Simulation summary

At the r2SCAN+rVV10 level, In$_2$Au$_5$ (Cccm, #66) shows a formation energy of -0.15 eV/atom.
At the PET-OMat-S+D3(BJ) (machine-learned potential) level, Al3Se2S (P3m1) shows a formation energy of -0.73 eV/atom.
At the r²SCAN level, Sn$_2$Ti$_3$N$_5$ (C2/m, #12) (-2% (010) biaxial strain) shows a density of states within about 0.2 eV of the Fermi level of 0.428 states/eV per atom, an energy relative to the unstrained cell of 8.520 meV/atom and a mean in-plane stress, positive in tension of -5.761 GPa.
At the PBEsol+SOC level, NdCuSn3 (I4mm, tetragonal) (remark: not the ground state) shows a net magnetic moment of 0.73 μB/atom.
Experimentally, unstrained Mg3Nb6O11 (P-3m1) has a volume of 11.80 Å³/atom (diffraction). At the HSE level, Mg3Nb6O11 (P-3m1) (-0.75% biaxial strain in the (0001) plane) shows a volume of 11.6 Å³/atom.
According to mTASK, C$_{14}$H$_{12}$CoN$_2$O$_{10}$ (P$\bar{1}$, #2) (at 8 GPa) has a net magnetic moment of 0.01 μB/atom.
According to SevenNet-l3i5 (machine-learned potential), ZnSnGeO5 (C2/c, monoclinic) has a formation energy of -1.57 eV/atom.
At the SCAN+rVV10 level, delafossite AgInO$_2$ (R$\bar{3}$m, #166) (under +3.38% shear between [1$\bar{1}$00] and [11$\bar{2}$0]) shows a mean electron effective mass of 0.31 m_e.
At the r²SCAN level, Zr$_4$N$_5$ (I4/m, #87) (+1.6% (001) biaxial strain) shows a density of states within about 0.2 eV of the Fermi level of 0.219 states/eV per atom, an energy relative to the unstrained cell of 5.063 meV/atom and a mean in-plane stress, positive in tension of 3.597 GPa.
According to r²SCAN, NiRu$_3$ (Pmm2, #25) has a density of 11.65 g/cm³, a mean distance to the nearest neighbour of 2.580 Å, a lattice constant a of 2.695 Å, a lattice constant b of 4.182 Å, a lattice constant c of 4.578 Å and a mean distance from the Ni site to its 12 nearest neighbours of 2.625 Å.
According to r²SCAN, Al$_5$AuMoTi (Pmm2, #25) has an elastic Debye temperature of 469.8 K.
At the r2SCAN+D3(BJ) level, C$_4$H$_3$OsO$_4$P (Cc, #9) (using the C$_4$H$_3$FeO$_4$P cell parameters) shows a mean electron effective mass of 2.79 m_e.
At the r2SCAN+D3(BJ) level, InHO (P$\bar{1}$, #2) shows a bulk modulus of 34 GPa.
At the PBE0 level, Sc$_4$BaO$_7$ (Pmmn, #59) shows a calculated smallest direct gap of 6.515 eV and a median energy of the optical transitions of 10.38 eV.
Measurements on unstrained Ge (Fd-3m) find a volume of 22.63 Å³/atom (298 K, diffraction). According to Tersoff (force field), 4H-Ge (P6$_3$/mmc, #194) (+3% uniaxial strain parallel to [0001]) has a volume of 23.1 Å³/atom.
At the PET-OMAD-S (machine-learned potential) level, Cd$_4$SnS$_2$Te$_3$ (I4mm, #107) shows a lowest optical phonon at the zone centre (negative if imaginary) of -88.15 cm⁻¹.
According to GGA-PBEsol, AsTe (Fm$\bar{3}$m, #225) (+1% uniaxial strain parallel to [001]) has a density of states within about 0.2 eV of the Fermi level of 0.506 states/eV per atom, a mean Fermi velocity of 15.50 10⁵ m/s, an energy relative to the unstrained cell of 0.959 meV/atom and a uniaxial stress, positive in tension of 1.430 GPa.
According to GGA-PBEsol, CuAuPt$_4$Co$_2$ (P4mm, #99) has a net magnetic moment of 0.62 μB/atom.
According to rVV10, C$_{22}$H$_{24}$S$_2$ (P$\bar{1}$, #2) (at 1.5 GPa) has a mean electron effective mass of 4.57 m_e.
At the GGA-PBEsol level, Ta5Hf3 (P4/mmm) shows a density of states within about 0.2 eV of the Fermi level of 1.453 states/eV per atom.
According to WC, full-Heusler AlFeCo$_2$ has a volume of 11.3 Å³/atom.
According to mTASK, GeF$_4$ (C2/c, #15) has a mean electron effective mass of 1.01 m_e.
At the GGA-PBEsol level, GaCu$_2$Mn (Fm$\bar{3}$m, #225) (initially in the Fm-3m phase) shows a net magnetic moment of 0.89 μB/atom.
According to PET-OMat-S (machine-learned potential), Ni$_2$PtCo$_3$ (P2/m, #10) (+2.25% uniaxial strain parallel to [010]) has an energy relative to the unstrained cell of 5.059 meV/atom and a uniaxial stress, positive in tension of 5.815 GPa.
At the r2SCAN+rVV10 level, PtS$_2$F$_2$ (C2/m, #12) (at 1.5 GPa) shows a longest distance from Pt to its first shell of neighbours of 2.021 Å and a change in volume of -5.308 %.
According to PET-MAD-S 1.6 (machine-learned potential), Bi$_2$Ca$_2$RbCs (P4mm, #99) has an elastic constant C44 of 7.03 GPa, a Poisson's ratio (Hill average) of 0.225, a longitudinal speed of sound in a polycrystal of 2.564 km/s, a transverse speed of sound in a polycrystal of 1.527 km/s and an elastic Debye temperature of 142.3 K.
At the r²SCAN level, CuGeF$_4$ (C2/c, #15) shows a largest spin moment on one atom of 0.752 μB.
According to PET-OMat-S (machine-learned potential), Ni$_4$Pd$_2$FeMn (Pmm2, #25) has a shear modulus (Hill average) of 78.87 GPa, a Young's modulus (Hill average) of 196.9 GPa, a Poisson's ratio (Hill average) of 0.248, a longitudinal speed of sound in a polycrystal of 5.020 km/s, a transverse speed of sound in a polycrystal of 2.905 km/s and an elastic Debye temperature of 414.7 K.
According to GGA-PBEsol, Al$_2$AgCo (Fm$\bar{3}$m, #225) has a formation energy of -0.21 eV/atom.
According to PET-OMat-S (machine-learned potential), Co$_7$Cu$_5$ (P3m1, #156) has an elastic constant C44 of 53.31 GPa, a Poisson's ratio (Hill average) of 0.315, a longitudinal speed of sound in a polycrystal of 5.330 km/s, a transverse speed of sound in a polycrystal of 2.771 km/s and an elastic Debye temperature of 412.3 K.
According to DFT-LDA, C$_{26}$H$_{12}$Br$_4$FeO$_2$S$_{12}$ (C2/c, #15) (+2% biaxial strain in (001), no Poisson relaxation) has a density of states within about 0.4 eV of the Fermi level of 0.100 states/eV per atom, a spin polarisation near the Fermi level of -34.08 % and a largest spin moment on one atom of 3.591 μB.
At the DFT-LDA level, Ba$_2$GeTe$_3$ (P$\bar{3}$m1, #164) shows a mean electron effective mass of 0.24 m_e.